Simulation summary

PBEsol run on P1 Pd4 Si1 (Fddd), Pb substituting for Si (Pb(Si)), 1 out of 4 finished: substitution energy = 2.00 eV
r²SCAN-L run on Co6 Hf1 Si6 Ti1 Zr1 (Fmm2) finished: density of states within about 0.4 eV of the Fermi level = 0.570 states/eV per atom
SevenNet-l3i5 (machine-learned potential) run on cubic dysprosium dihydride, (110) surface plane, t_film = 3.7 Å finished: surface energy = 0.83 J/m²
r2SCAN run on Ca1 Cu4 Mg2, slab model of the (100) surface, thickness: approx. 8 Å, indexing: ordered cell, substitution: Ni for outermost Cu (remark: doubtful) finished: density of states within about 0.2 eV of the Fermi level = 0.649 states/eV per atom
r2SCAN run on Al1 Fe4 Hf5 (P4/mmm) finished: density of states within about 0.4 eV of the Fermi level = 0.453 states/eV per atom, spin polarisation near the Fermi level = 36.66 %, largest spin moment on one atom = 1.242 μB
LDA run on Ge3 Si2 Sn3 (Pmm2), As substituting for Si (As(Si)) (next to 2 Ge and 2 Sn), 1 out of 8 (remark: doubtful: it includes the strain energy of another functional's geometry) finished: substitution energy = 0.09 eV
PBEsol run on Pd1 Sb1 Zr1 (Pnma) finished: volume = 19.2 Å³ per atom [experiment: volume = 19.17 Å³/atom (diffraction)]
PBEsol run on Al1 Ca4 Ga2 (R3̄m), (101̄1) surface plane, t_film = 8.7 Å finished: surface energy = 0.88 J/m²
r²SCAN+D3(BJ) run on Cu2 Ir5 (Immm) finished: density of states within about 0.4 eV of the Fermi level = 0.893 states/eV per atom
HSE06 run on Ba2TiFeO6 (Fm-3m), neutral Fe vacancy, 40-atom cell, from the pure elements (remark: doubtful: it includes the strain energy of another functional's geometry) finished: formation energy = 9.56 eV
r2SCAN run on Sc4S (R-3m) finished: formation energy = -0.80 eV per atom
SevenNet-0 (machine-learned potential) run on Au8 Cu3 (C2/m), neutral Cu vacancy (V(Cu)) (next to 12 Au), Cu-rich limit, 33-atom supercell finished: formation energy = 0.24 eV
PBEsol run on Al1 C1 O1 Y1 (R3̄m) (remark: without LO-TO splitting) finished: highest zone-center phonon frequency = 749 cm⁻¹
WC run on HfZrMoSi2 (Cmmm) (remark: doubtful: it includes the strain energy of another functional's geometry) finished: energy of mixing from Hf2MoSi2 and Zr2MoSi2 in the P4/mbm structure = 0.006 meV/atom
r2SCAN run on Ir1 Ti3 (Immm), (010) surface plane, t_film = 8.8 Å finished: work function = 4.41 eV
HISS run on Co1 Ga1 Mo1 (I4mm), neutral Ga vacancy (V(Ga)), 27-site supercell finished: density of states within about 0.4 eV of the Fermi level = 0.297 states/eV per atom, spin polarisation near the Fermi level = -23.51 %, largest spin moment on one atom = 1.859 μB
r²SCAN+D3(BJ) run on Ti3Nb2 (I4/mmm), (001) surface, 7.3 Å film finished: theoretical band gap = 0.00 eV
r2SCAN run on As7 Ga3 In4 (Cm), Pb substituting for In (Pb(In)) (site 3 of 4), 1 out of 12 finished: lattice constant a = 18.29 Å, lattice constant b = 4.196 Å, lattice constant c = 10.31 Å, mean distance from the doped site to its 4 nearest neighbours = 2.753 Å, change in volume per atom = 1.354 %
HSE06 run on CsNaPH (P3m1), Ge substituting for P, 11.1% Ge (remark: doubtful: the run may have ended in a false, metastable or unconverged electronic or spin state) finished: theoretical widest gap near the Fermi level = 0.702 eV, theoretical gap between filled and empty levels = 0.000 eV
r2SCAN run on Fe1 Ru1 Sn1 Zr1 (F4̄3m), (110) surface plane, t_film = 4.4 Å finished: mean distance to the nearest neighbour = 2.580 Å, distance between the film's outermost nuclei = 2.682 Å, shortest distance between two atoms = 2.534 Å
HSE06 run on Mg1 O6 Ti3, slab model of the (112̄0) surface, thickness: approx. 8 Å, indexing: ordered cell, substitution: N for outermost O finished: theoretical smallest direct gap = 2.285 eV
PBEsol run on Co6Ga5Al (Cmmm), (010) surface, 12.0 Å film finished: surface energy = 1.74 J/m²
r2SCAN run on Al2 B1 In1 N4 (P4̄2m), neutral Li interstitial (Liᵢ), 64-site supercell finished: largest shift of a host atom = 0.916 Å
PBEsol run on Co4 Ir2 Pt1 (Imm2), (100) surface plane, t_film = 3.9 Å finished: density of states within about 0.2 eV of the Fermi level = 1.684 states/eV per atom, spin polarisation near the Fermi level = -31.42 %, largest spin moment on one atom = 1.901 μB